Crystal	Space group	System	Theory	Remark	Result	observed
alpha-V2O5	Pmmn	Mg substituting for V, 12.5% Mg	DSH	doubtful: the cell's symmetry or starting geometry may have kept it from a lower structure	calculated widest gap near the Fermi level 2.386 eV; calculated gap between filled and empty levels 2.386 eV; net spin moment of the cell 3 μB; largest spin moment on one atom 1.923 μB	undoped V2O5 (orthorhombic layered (Pmmn)): optical gap 2.3 eV (single crystal, 300 K, transmission EELS)
RbTlZn2Sb2	P-3m1	(11-20) surface, slab thickness = 9.0 Å	r²SCAN	-	surface energy 0.42 J/m2	-
TaAt4	C2/m	Nb substituting for Ta, 25% Nb	TPSSh	-	calculated widest gap near the Fermi level 0.577 eV; calculated gap between filled and empty levels 0.577 eV	-
Cu2HgSiSe2Te2	C2	S incorporated on the Te sublattice, substituted fraction x = 1/8	r²SCAN	-	substitution energy -0.55 eV	-
Pb2MgCdSn2Se6	C2	-	PET-MAD-S 1.6 (machine-learned potential)	-	formation energy -0.69 eV/atom	-
Mo3Ir2Cu3	R32	neutral Ir vacancy, calculated in a cell of 32 atoms	HSE	-	density of states within about 0.4 eV of the Fermi level 0.530 states/eV per atom	-
BaCo6As4	I4/mmm	-	r²SCAN	-	elastic constant C33 161.1 GPa; elastic constant C44 64.52 GPa; Poisson's ratio (Hill average) 0.271; longitudinal speed of sound in a polycrystal 5.208 km/s; transverse speed of sound in a polycrystal 2.919 km/s; elastic Debye temperature 387.5 K	-
HfOsP	P31m	neutral Os vacancy, 27-atom supercell, elemental reference states	PET-OMAD-S (machine-learned potential)	-	formation energy 0.96 eV	-
HfTiSSe3	P3m1	-	PBEsol+DMFT	-	largest lasting moment of a d shell in the paramagnet 0.023 μB; largest instantaneous moment of a d shell 1.459 μB	-
zinc blende BePo	-	(110) surface, slab thickness = 12.3 Å	TASK	-	electron affinity 2.46 eV	-
LuCoH3	Cmcm	-	r²SCAN	-	density of states within about 0.2 eV of the Fermi level 0.182 states/eV per atom	-
Ba2RuInO6	Fm-3m	Hg substituting for In, 1 in 4	r²SCAN	not the ground state	net spin moment of the cell 11 μB; largest spin moment on one atom 1.768 μB	-
Ga6AlAs7	R3	neutral Ga vacancy (site 2 of 2), calculated in a cell of 42 atoms	r²SCAN	doubtful	net spin moment of the cell 0.000 μB; largest spin moment on one atom 0.000 μB	-
Ti2NbSn	Cmcm	-	PET-OMat-S (machine-learned potential)	without LO-TO splitting	highest zone-center phonon 276 cm-1	-
Ba5Ag3	P63/mcm	-	r²SCAN	-	lattice constant a 10.01 Å; lattice constant c 7.564 Å	-
Al3In3Ga2P2As6	Cm	-	GGA-PBEsol	-	volume 24.0 Å³/atom	-
Co2PdNi	P-6m2	neutral Ni vacancy, 36-atom supercell, elemental reference states	GGA-PBEsol	-	formation energy 2.07 eV	-
stannite-type Cu2HgGeS4	-	Pb incorporated on the Hg sublattice, substituted fraction x = 1/4	GGA-PBEsol	-	substitution energy 0.22 eV	-
TiTaMo4	Cmmm	(010) surface, slab thickness = 9.5 Å	r²SCAN	-	calculated band gap 0.00 eV	-
Ga3NPAs	Imm2	(010) surface, slab thickness = 7.4 Å	mBEEF	-	calculated band gap 0.22 eV	-
ZrCu2Zn10	P-1	Mg incorporated on the Zn sublattice (10-fold site), substituted fraction x = 1/20	SOGGA	-	density of states within about 0.4 eV of the Fermi level 0.300 states/eV per atom	-
Rb2MnSe2	Ibam	Cu incorporated on the Mn sublattice, substituted fraction x = 1/6	r²SCAN+rVV10	not the ground state	net spin moment of the cell 24 μB; largest spin moment on one atom 4.414 μB	-
Ca2Ag	I4/mcm	(101) surface, slab thickness = 12.2 Å	HSEsol+SOC	doubtful: it includes the strain energy of another functional's geometry	surface energy 0.59 J/m2	-
Zn7S6Te	Cm	neutral S vacancy (site 5 of 6), 42-atom cell	HSE	-	mean outward shift of the defect site's first shell of neighbours -0.080 Å; largest shift of a host atom 0.636 Å	-
Cd2Zn2S3Te	R3m	-	Stillinger-Weber (force field)	-	elastic constant C44 26.21 GPa; Poisson's ratio (Hill average) 0.327; longitudinal speed of sound in a polycrystal 5.068 km/s; transverse speed of sound in a polycrystal 2.568 km/s; elastic Debye temperature 296.9 K	-
Zr6C3O2	C2/m	-	GGA-PBEsol	-	density of states within about 0.4 eV of the Fermi level 0.295 states/eV per atom	-
Sb2OS2	Cmc21	(100) surface, 3.9 Å film	HISS+SOC	doubtful: the cells may differ in a second way, such as a distortion that only some of them made, so their differences needn't come from the stated change	calculated smallest direct gap 2.473 eV	-
Sc2S3	Fddd	Ni substituting for Sc (site 2 of 2), 1 in 16	r²SCAN+rVV10	-	net spin moment of the cell 1 μB; largest spin moment on one atom 0.930 μB	-
Ti3Co2Cu	P4/mmm	(110) surface, slab thickness = 8.3 Å	GGA-PBEsol	-	magnetic moment 0.05 μB/atom	-
Cr2ZrS4	C2/m	(001) surface, slab thickness = 16.2 Å	HSE	-	magnetic moment 0.98 μB/atom	-
Zr2CrN3	Immm	(010) surface, slab thickness = 4.5 Å	HSE	-	calculated band gap 0.00 eV	-
ZrF4	P21/c	(001) surface, 11.5 Å film	HSE	-	ionization potential 11.62 eV	-